Calculated properties

compound & symmetry & system & functional & volume [Å³/atom] & expt. \\
\hline
MnAgKO₂ & No. 40 & - & PBE+U & 16.9 & - \\
TaHfSi & No. 62 & - & GGA-PBE & 17.7 & - \\
Sb₂AlGaO₆ & No. 148 & at a pressure of 15 GPa & GGA-PBE & 10.7 & - \\
ZnCdSeS & No. 25 & (001) plane strained biaxially by -1% & Stillinger-Weber (force field) & 23.5 & - \\
Si₆C₅Ge & No. 8 & - & GGA-PBE & 12.0 & - \\
trigonal tellurium & No. 152 & - & SevenNet-l3i5+D3(BJ) (machine-learned potential) & 32.1 & volume 33.94 Å³/atom (diffraction) \\
Ge₂HfN₄ & No. 6 & - & r²SCAN & 13.8 & - \\
Ba₂SbTaO₆ & No. 123 & - & GGA-PBE & 15.5 & - \\